{"formula": "V5O6", "sg": "Cm", "xc": "HSE06", "mean atomic volume [A^3/atom]": 10.2}
{"formula": "KInTe2", "sg": "I4/mcm", "xc": "HSE06", "mean atomic volume [A^3/atom]": 35.4, "measured": "volume 33.78 Å³/atom (296 K, diffraction)"}
{"formula": "Li2BeO2", "sg": "I-42d", "xc": "PBE0", "mean atomic volume [A^3/atom]": 7.7}
{"formula": "Zr5Hg4C2N2", "sg": "R-3m", "xc": "r²SCAN", "mean atomic volume [A^3/atom]": 16.5}
{"formula": "CsMo30Sb12P24", "sg": "Pm", "xc": "r²SCAN+rVV10", "mean atomic volume [A^3/atom]": 19.1}
{"formula": "LiSbS2", "sg": "R-3", "xc": "r²SCAN+D4", "mean atomic volume [A^3/atom]": 21.6}
{"formula": "NaMg2GaTe4", "sg": "I-4", "xc": "r²SCAN+rVV10", "mean atomic volume [A^3/atom]": 33.6}
{"formula": "Li2MgZrO4", "sg": "I-4m2", "xc": "r²SCAN", "mean atomic volume [A^3/atom]": 9.9}